r2SCAN+rVV10 gives ZnAlSbTe (space group No. 160) an atomic volume of 28.7 Å³ per atom.

r2SCAN meta-GGA predicts that MgNiF$_{6}$ (space group No. 225) has an atomic volume of 13.1 Å³ per atom.

r2SCAN meta-GGA gives Sc2TiN3 (space group Immm) an atomic volume of 10.6 Å³ per atom.

r2SCAN meta-GGA gives Ca$_{2}$RuH$_{6}$ (space group No. 225) an atomic volume of 10.3 Å³ per atom.

HSE06 hybrid DFT predicts that RbCa2Nb3O10 (space group P4/mmm) has an atomic volume of 14.3 Å³ per atom. Experimentally, it has a volume of 13.88 Å³/atom (298 K, diffraction).

r2SCAN meta-GGA predicts that Ag$_{4}$Bi$_{2}$O$_{5}$ (space group No. 52) has an atomic volume of 16.5 Å³ per atom. In the lab, it shows a volume of 16.22 Å³/atom (diffraction).

r2SCAN meta-GGA gives Zr2GeTe (space group R3m) an atomic volume of 22.7 Å³ per atom.

r2SCAN meta-GGA predicts that Zr$_{3}$NiH (space group No. 63) has an atomic volume of 16.2 Å³ per atom.

r2SCAN+rVV10 predicts that α-magnesium pyrovanadate has an atomic volume of 11.6 Å³ per atom. Experimentally, it has a volume of 11.74 Å³/atom (diffraction).

r2SCAN meta-GGA predicts that K$_{2}$SbO$_{2}$(PO$_{4}$) (space group No. 62) has an atomic volume of 15.3 Å³ per atom. In the lab, K2SbO2(PO4) (Pnma) shows a volume of 15.32 Å³/atom (diffraction).

r2SCAN meta-GGA gives Cu$_{2}$InAlSe$_{2}$S$_{2}$ (space group No. 1) an atomic volume of 21.3 Å³ per atom.

r2SCAN meta-GGA predicts that CaScBi (space group No. 139) has an atomic volume of 29.0 Å³ per atom.

r2SCAN meta-GGA gives Ti$_{3}$Se$_{4}$ (space group No. 176) an atomic volume of 21.8 Å³ per atom.

r2SCAN meta-GGA predicts that La$_{4}$CoSn (space group No. 216) has an atomic volume of 29.6 Å³ per atom.

r2SCAN meta-GGA gives Zr$_{4}$N (space group No. 10) an atomic volume of 19.4 Å³ per atom.

r2SCAN meta-GGA gives K$_{4}$TeO$_{5}$ (space group No. 79) an atomic volume of 17.9 Å³ per atom.

r2SCAN meta-GGA gives lithiated spinel LiTiO$_{2}$ an atomic volume of 9.0 Å³ per atom.

DFT (PBEsol) gives Fe$_{5}$Ga$_{2}$Si (space group No. 166) an atomic volume of 11.0 Å³ per atom.

r2SCAN+rVV10 gives germanium dioxide (space group No. 43) an atomic volume of 15.3 Å³ per atom. When GeO2 (P42/mnm) is measured, the volume is 9.22 Å³/atom (diffraction).

HSE06+D3 gives lanthanum copper oxysulfide (space group No. 129) an atomic volume of 16.1 Å³ per atom. In experiments on LaCuOS (P4/nmm), the volume is 17.00 Å³/atom (diffraction).

HSE06 hybrid DFT predicts that YAl$_{7}$N$_{8}$ (space group No. 8) has an atomic volume of 11.2 Å³ per atom.

r2SCAN meta-GGA gives Al$_{4}$C$_{2}$SeS (space group No. 156) an atomic volume of 16.5 Å³ per atom.

HSEsol predicts that Pt$_{3}$Bi$_{2}$S$_{2}$ (space group No. 199) has an atomic volume of 21.0 Å³ per atom. Experiment gives Pt3Bi2S2 (I213) a volume of 21.25 Å³/atom (diffraction).

HSE06 hybrid DFT predicts that BaCd$_{2}$P$_{2}$ (space group No. 164) has an atomic volume of 25.7 Å³ per atom.